[PET-OMat-S (machine-learned potential)] Ti4NiP (P4/mcc), -1.5% biaxial strain in the (100) plane: energy relative to the unstrained structure = 4.237 meV per atom, average of the two in-plane principal stresses (tension taken as positive) = -3.150 GPa
[HSE06@PBE] BaLaGaO4 (I4mm): theoretical electronic band gap = 4.84 eV
[HSE06 hybrid DFT] MoSeTe, 2D sheet: theoretical electronic band gap = 1.76 eV
[mBJ] KMgLuN2 (P-4m2), at 3 GPa: CBM effective mass = 0.43 mₑ
[PET-OMAD-S (machine-learned potential)] Sr2N (R-3m), +1% uniaxial strain along [0001]: energy relative to the unstrained structure = 0.163 meV per atom, uniaxial normal stress (compression negative) = 0.172 GPa
[DFT (PBEsol)] GaAlNBi (Pmm2): average DOS within approximately ±0.2 eV of the Fermi level = 0.399 states/eV per atom
[DFT (PBEsol)] Ca2TiGeP4 (I-4): volume = 22.4 Å^3/atom
[DFT (PBE)] Pt2GeSi (P21/m), under biaxial strain of +1% in the (010) plane: average DOS within approximately ±0.2 eV of the Fermi level = 0.276 states/eV per atom, energy relative to the unstrained structure = 1.956 meV per atom, average of the two in-plane principal stresses (tension taken as positive) = 1.987 GPa
[MACE-MPA-0 (machine-learned potential)] HfSi3O8 (P3), at 1.5 GPa: volume = 17.6 Å^3/atom
[DFT (PBE)] InGaN2 (Cm), uniaxially strained by +1.5% along [010], zero transverse strain: CBM effective mass = 0.05 mₑ
[PBEsol0] Pb3WO5BrCl (Cmcm), under biaxial strain of -1% in the (010) plane: theoretical Eg (direct) = 4.385 eV
[PET-OMAD-S (machine-learned potential)] Co2SSb2O (Pm), under biaxial strain of +0.75% in the (010) plane: volume = 15.2 Å^3/atom
[DFT (PBE)] MnFePt6 (P4/mmm), using the MnFeNi6 cell parameters: ⟨dNN⟩ = 2.513 Å, mean distance d_avg of the 12 nearest atoms from the Pt site = 2.516 Å
[DFT (PBEsol)] W2SeO9 (P4/mmm) (remark: doubtful: it includes the strain energy of another functional's geometry): heat of formation = -1.42 eV atom⁻¹
[DFT (PBE)] Sn3SiC4 (Amm2), ordered variant in Ima2: volume = 14.8 Å^3/atom
[HSE06@PBE] CdPbS2 (P-4m2), using the CdHgS2 cell parameters: theoretical Eg (direct) = 1.628 eV
[PET-MAD-S 1.6 (machine-learned potential)] scandium fluoride (Pm-3m): aggregate compressional wave velocity VP = 7.660 km s⁻¹, polycrystalline shear wave velocity = 4.048 km s⁻¹, Debye temperature (elastic) = 530.6 K
[EAM (force field)] PtCuAl2 (P4mm) (remark: doubtful: it relaxed to a cell whose proportions differ from the given one's by over 8%): elastic constant C44 = 57.49 GPa, Hill-averaged Poisson ratio = 0.337, aggregate compressional wave velocity VP = 4.453 km s⁻¹, polycrystalline shear wave velocity = 2.207 km s⁻¹, Debye temperature (elastic) = 302.1 K
[r2SCAN+D3(BJ)] Sn5MgO6 (Pm): orientationally averaged effective hole mass (harmonic average) = 0.851 mₑ
[SevenNet-0 (machine-learned potential)] Pb2HfSnO6 (I4mm): minimum optical phonon frequency ω_min at the Γ point (imaginary modes negative) = -69.01 cm^-1
[DFT (PBEsol)] InAlPAs (R3m), (0001)-plane biaxial strain: +3%, cell clamped out of plane: minimum optical phonon frequency ω_min at the Γ point (imaginary modes negative) = 71.83 cm^-1
[DFT (PBEsol)] germanium dioxide (C2/c), under biaxial strain of +0.5% in the (001) plane: volume = 15.8 Å^3/atom [experiment: unstrained GeO2 (P42/mnm): volume = 9.26 Å³/atom (diffraction)]
[rev-vdW-DF2] NbWS3Se (P3m1), under biaxial strain of -1.5% in the (0001) plane: strain perpendicular to the (0001) plane = 0.450 %
[optB88-vdW] Cd4SSeTe2 (P3m1), -2% axial strain in the [0001] direction: volume = 31.9 Å^3/atom